Calculated properties

r²SCAN+U+rVV10 and HSE06 gives NiV$_{2}$F$_{12}$ in P$\bar{1}$ a static dielectric constant of 6.
r²SCAN and r²SCAN+rVV10 gives Ca3Sb2 in Pnma a static dielectric constant of 16.
r2SCAN predicts that CuPt-type In$_{0.5}$Ga$_{0.5}$P has a static dielectric constant of 12.
r²SCAN and r²SCAN+rVV10 predicts that GeSiSe$_{3}$ in C2/m has a static dielectric constant of 10.
PBEsol+U predicts that SrCaV$_{2}$O$_{6}$ in Pmc2$_{1}$ has a static dielectric constant of 58.
r2SCAN predicts that KH$_{4}$F$_{5}$ in I4$_{1}$/a has a static dielectric constant of 4.
r²SCAN and r²SCAN+rVV10 predicts that Sr$_{2}$CaAs$_{2}$ in Ibam has a static dielectric constant of 20.
r2SCAN gives BaP$_{8}$ in P$\bar{1}$ a static dielectric constant of 12.
r2SCAN gives AgAuAl$_{2}$O$_{4}$ in P$\bar{6}$m2 a static dielectric constant of 11.
r²SCAN+U+rVV10 and HSE06 gives NiCo$_{3}$O$_{8}$ in R$\bar{3}$m a static dielectric constant of 12.
r²SCAN+U and HSE06 gives RbVOF$_{3}$ in Pbam a static dielectric constant of 6.
r2SCAN predicts that Ba$_{3}$CaNb$_{2}$O$_{9}$ in P$\bar{3}$m1 has a static dielectric constant of 80. As measured, it has a static permittivity of 43 (powder, microwave dielectric measurement).